Simulation summary

| Formula | Space group | System | Method | Remark | Result | experiment |
|---|---|---|---|---|---|---|
| Tl2HgSe2 | P21/c | neutral Se on the Hg site, 30-atom simulation cell, with respect to the elemental phases | HSE06 hybrid DFT | doubtful: it includes the strain energy of another functional's geometry | formation enthalpy 2.0 eV | - |
| HfFe4Pd | F-43m | neutral Pd on the Hf site, supercell of 24 atoms | r²SCAN+rVV10 | - | density of states N(E) averaged over approximately E_F ± 0.4 eV 0.676 states/eV per atom; near-E_F spin polarization -53.78 %; total magnetic moment per cell 41.3 μ_B; maximum atom-resolved spin moment 2.764 μ_B | - |
| inverse trirutile Cr2WO6 | P42/mnm | (100) surface, 6.8 Å film | r2SCAN meta-GGA | not the ground state | conduction band minimum below the vacuum level 5.7 eV | - |
| YbZnPb | P63mc | (10-10) surface, 12.2 Å film | r2SCAN meta-GGA | - | average nearest-neighbor distance 2.916 Å; z_max − z_min of the slab's atomic positions 11.29 Å; minimum distance between any two atoms 2.814 Å | - |
| MnFe | P-6m2 | - | GGA-PBEsol | - | density of states N(E) averaged over approximately E_F ± 0.2 eV 1.143 states/eV per atom; mean carrier speed at the Fermi energy 3.508 10⁵ m/s | - |
| InTeS2 (11-20) surface | R-3m | thickness t = 3.8 Å | DFT-LDA | doubtful: the k-points may have missed a band edge, or a crossing of bands | density of states N(E) averaged over approximately E_F ± 0.2 eV 0.173 states/eV per atom | - |
| ZrTa4C5 | I4/mmm | W at the Ta position (site 2 of 2), 1/20 substitution | r²SCAN+SOC | doubtful: it includes the strain energy of another functional's geometry | substitutional energy 2.0 eV | - |
| AgNi5Te8 | I-4m2 | neutral Ni vacancy (6-fold site), 28-atom cell, from the pure elements | HSE06 hybrid DFT | doubtful: it includes the strain energy of another functional's geometry | formation enthalpy 1.7 eV | - |
| hexagonal Ta2N | P-31m | Co at the Ta position, 1/18 substitution | GGA-PBEsol | - | substitutional energy 2.4 eV | - |
| MnC2O6 | R-3 | sheet, 4 layers | HISS | - | conduction band minimum below the vacuum level 5.9 eV | - |
| Cd2Zn3S2Se3 | Cm | - | DD-r²SCANH | - | calculated width of the largest electronic gap close to E_F 2.031 eV; calculated gap between the highest occupied and lowest unoccupied levels 2.031 eV | - |
| K2Cu3Ge5O14 | P-1 | Pb at the Ge position (site 3 of 3), 1/5 substitution | r2SCAN meta-GGA | - | total magnetic moment per cell 3 μ_B; maximum atom-resolved spin moment 0.684 μ_B | - |
| Pt3TeS3Se2 | P3m1 | P at the S position (site 1 of 3), 1/12 substitution | GFN1-xTB (tight binding) | - | density of states N(E) averaged over approximately E_F ± 0.4 eV 0.284 states/eV per atom | - |
| Ca4LaSe5 | I4/mmm | - | SOGGA | doubtful: it includes the strain energy of another functional's geometry | formation energy -2.0 eV atom⁻¹ | - |
| FePd3Cu (100) surface | Cmcm | thickness t = 7.8 Å | r²SCAN+rVV10 | - | calculated energy gap 0.0 eV | - |
| ordered Rb0.2Na0.8I (010) surface | C2/m | thickness t = 9.3 Å | HSE03 | - | calculated minimum direct band gap 4.005 eV | - |
| VNbO4 | Cm | neutral missing vanadium atom (5-fold site), supercell of 36 atoms | r2SCAN meta-GGA | - | density of states N(E) averaged over approximately E_F ± 0.4 eV 0.102 states/eV per atom; near-E_F spin polarization 78.93 %; total magnetic moment per cell 7 μ_B; maximum atom-resolved spin moment 1.512 μ_B | - |
| Fe6AlGe | P-6m2 | neutral Ge on the Fe site (site 2 of 2), supercell of 24 atoms | OFR2 | - | density of states N(E) averaged over approximately E_F ± 0.4 eV 0.692 states/eV per atom; near-E_F spin polarization -28.25 %; total magnetic moment per cell 37.74 μ_B; maximum atom-resolved spin moment 2.332 μ_B | - |
| Sc3GaO | P63/mmc | - | GGA-PBEsol | without LO-TO splitting | highest phonon wavenumber at q = 0 (without LO–TO splitting) 609 cm^-1 | - |
| SnAs (10-10) surface | P63/mmc | thickness t = 10.3 Å | HSE06 hybrid DFT | doubtful: it includes the strain energy of another functional's geometry | surface energy σ 0.5 J m-2 | - |
| Ag5Cu4 (10-10) surface | P31m | thickness t = 16.5 Å | r²SCAN+D3(BJ) | - | work function Φ 4.2 eV | - |
| MgAuCu2 | I4/mmm | - | r²SCAN+SOC | - | density of states N(E) averaged over approximately E_F ± 0.2 eV 0.285 states/eV per atom; mean carrier speed at the Fermi energy 10.92 10⁵ m/s | - |
| Ag3PS4 | Pmn21 | Au at the P position, 1/4 substitution | HSE06 hybrid DFT | - | calculated width of the largest electronic gap close to E_F 1.216 eV; calculated gap between the highest occupied and lowest unoccupied levels 0.267 eV | undoped Ag3PS4 (Pmn21): optical gap 2.43 eV (at room temperature, by diffuse reflectance) |
| MgVO2 | I41/amd | - | PBEsol+DMFT | - | max. long-lived d moment (PM state) 2.890 μ_B; largest instantaneous d-shell magnetic moment 2.968 μ_B | - |